First-principles data

At the DFT-PBEsol level, In₂Al₂NAs₃ [Amm2, #38] (+6.75% shear strain between [100] and [001]) (remark: doubtful: the average over energy may be far from the value at the Fermi level itself, and can even change the other way) shows a N(E) within ~0.2 eV of E_F of 0.133 states/eV per atom.
At the DFT (LDA) level, Ca₂FeTaO₆ [P4/mmm, #123] shows a N(E) within ~0.2 eV of E_F of 0.279 states/eV per atom, a spin polarization ratio near the Fermi energy of -49.33 % and a maximum local spin moment of 2.927 μB.
At the mBEEF level, TaIrCo₄ [F4̄3m, #216] shows a N(E) within ~0.2 eV of E_F of 0.971 states/eV per atom, a spin polarization ratio near the Fermi energy of -44.80 % and a maximum local spin moment of 1.775 μB.
At the AM05 level, Sr₂SnIrO₆ [C2/m, #12] shows a N(E) within ~0.2 eV of E_F of 0.589 states/eV per atom, a spin polarization ratio near the Fermi energy of -29.43 % and a maximum local spin moment of 0.367 μB.
According to DFT-r2SCAN, Mn₂Al [P6̄2m, #189] has a N(E) within ~0.2 eV of E_F of 0.730 states/eV per atom, a spin polarization ratio near the Fermi energy of -23.76 % and a maximum local spin moment of 2.867 μB.
At the BLYP level, Co₃Ni₂Cu [P3m1, #156] shows a N(E) within ~0.2 eV of E_F of 0.950 states/eV per atom, a spin polarization ratio near the Fermi energy of -66.67 % and a maximum local spin moment of 1.646 μB.
At the mBEEF level, IrPd3Ni [Cm] shows a N(E) within ~0.2 eV of E_F of 1.232 states/eV per atom, a spin polarization ratio near the Fermi energy of -0.16 % and a maximum local spin moment of 0.952 μB.
At the rSCAN level, CoB [Pnma] (+4.5% shear strain between [100] and [010]) (remark: doubtful: the average over energy may be far from the value at the Fermi level itself, and can even change the other way) shows a N(E) within ~0.2 eV of E_F of 0.184 states/eV per atom.
At the DFT-r2SCAN level, Sr₂WAgO₆ [C2/m, #12] (+2.4% uniaxial strain along [001]) shows a N(E) within ~0.2 eV of E_F of 0.301 states/eV per atom, an E_strain of 2.977 meV per atom and an axial stress under uniaxial loading (tensile positive) of 2.994 GPa.
According to DFT (LDA), Ru4IrCo [P3m1] (-2.4% uniaxial strain along [11-20], other dimensions held) has a N(E) within ~0.2 eV of E_F of 0.890 states/eV per atom, a spin polarization ratio near the Fermi energy of -2.58 % and a maximum local spin moment of 1.041 μB.
At the mBEEF level, Ba₄O₃ [R3̄m, #166] (at 4 GPa) shows a N(E) within ~0.2 eV of E_F of 0.331 states/eV per atom.
According to OFR2, GeSiC [I4̄m2, #119] (+1.5% biaxial strain in the (001) plane) has a N(E) within ~0.2 eV of E_F of 0.086 states/eV per atom.
According to r2SCAN+D3(BJ), In₃Se₄ [R3̄m, #166] (-1.2% uniaxial strain along [1-100]) has a N(E) within ~0.2 eV of E_F of 0.154 states/eV per atom, an E_strain of 0.961 meV per atom and an axial stress under uniaxial loading (tensile positive) of -0.991 GPa.
According to HSE03, Mo₃Au [Pm3̄n, #223] has a N(E) within ~0.2 eV of E_F of 0.573 states/eV per atom, a Hill shear modulus of 59.30 GPa, an E_VRH of 165.7 GPa, a C11 of 485.1 GPa, a C12 of 159.9 GPa and a C44 of 25.39 GPa.
At the r2SCAN+SOC level, Ti₄W₅ [P3̄m1, #164] (+2% biaxial strain in the (10-10) plane) shows a N(E) within ~0.2 eV of E_F of 1.301 states/eV per atom, an E_strain of 10.83 meV per atom and a mean in-plane stress (negative in compression) of 4.861 GPa.
According to PBEsol+D3(BJ)+SOC, CaInSn [P6₃/mmc, #194] (at 0.5 GPa) (remark: doubtful) has a N(E) within ~0.2 eV of E_F of 0.359 states/eV per atom.
According to DFT-r2SCAN, Zr₂CoSi₂ [C2/m, #12] (-0.75% uniaxial strain along [001]) has a N(E) within ~0.2 eV of E_F of 0.667 states/eV per atom, an E_strain of 0.735 meV per atom and an axial stress under uniaxial loading (tensile positive) of -1.943 GPa.
According to DFT-PBEsol, CaYPd₂As₂ [P3̄m1, #164] has a N(E) within ~0.2 eV of E_F of 0.369 states/eV per atom.
At the DFT-PBEsol level, TiMo₇ [Cmmm, #65] (-2% biaxial strain in the (100) plane) shows a N(E) within ~0.2 eV of E_F of 0.685 states/eV per atom, an E_strain of 19.78 meV per atom and a mean in-plane stress (negative in compression) of -9.953 GPa.
At the DFT-HSE06 level, FeCo₃Si₂ [C2/m, #12] (remark: doubtful) shows a N(E) within ~0.2 eV of E_F of 0.095 states/eV per atom, a spin polarization ratio near the Fermi energy of 100 % and a maximum local spin moment of 3.320 μB.
At the TASK level, Ge₂SnSe₂Te₂ [C2/m, #12] shows a N(E) within ~0.2 eV of E_F of 0.298 states/eV per atom.
According to DFT-PBEsol, HfCrPt₆ [P4/mmm, #123] has a N(E) within ~0.2 eV of E_F of 0.981 states/eV per atom, a spin polarization ratio near the Fermi energy of 56.03 %, a maximum local spin moment of 2.914 μB, a magnetocrystalline anisotropy energy (MAE, easy axis positive) of 0.072 meV per atom, a uniaxial magnetocrystalline anisotropy constant K_u (positive for easy axis) of 0.763 MJ/m³ and an orbital moment of the most magnetic element of 0.141 μB.
According to DFT-PBEsol, Nb4Mo2C3 [P3m1] has a N(E) within ~0.2 eV of E_F of 0.432 states/eV per atom.
At the WC level, Sc2SnN3 [P-3m1] shows a N(E) within ~0.2 eV of E_F of 0.237 states/eV per atom.
At the DFT-r2SCAN level, GeSc₂Te₄ [R3̄m, #166] shows a N(E) within ~0.2 eV of E_F of 0.740 states/eV per atom.
At the DFT (LDA) level, NbMo2CrN4 [P3m1] (on the lattice of HfMo2CrN4) shows a N(E) within ~0.2 eV of E_F of 0.591 states/eV per atom.
According to vdW-DF2, Ba2LuRuO6 [P4/mmm] (on the lattice of Sr2LuRuO6) has a N(E) within ~0.2 eV of E_F of 0.385 states/eV per atom and a maximum local spin moment of 1.622 μB. In the lab, unstrained Ba2LuRuO6 (Fm-3m) shows an ordered moment of 2.06 μB (powder, for Ru, neutron diffraction).
At the mBEEF level, RhAl2Cu2 [P4/m] (-1.5% biaxial strain in the (001) plane, other dimensions held) (remark: doubtful: it relaxed to a cell whose proportions differ from the given one's by over 8%) shows a N(E) within ~0.2 eV of E_F of 0.326 states/eV per atom, an E_strain of 11.24 meV per atom and a mean in-plane stress (negative in compression) of -6.353 GPa.
According to MS-PBEl, Zr2PdCu [P4/mmm] has a N(E) within ~0.2 eV of E_F of 1.041 states/eV per atom and an average v_F of 3.309 10⁵ m/s.
At the TM level, Ca₂WInO₆ [Fm3̄m, #225] (at 6 GPa) (remark: doubtful: the average over energy may be far from the value at the Fermi level itself, and can even change the other way) shows a N(E) within ~0.2 eV of E_F of 0.705 states/eV per atom.
At the mTASK level, MgZrZn [P4/nmm, #129] shows a N(E) within ~0.2 eV of E_F of 0.447 states/eV per atom.
According to DFT-HSE06, Zr₂Ti₄GeAs₂ [Amm2, #38] (+3% biaxial strain in the (001) plane) has a N(E) within ~0.2 eV of E_F of 0.277 states/eV per atom.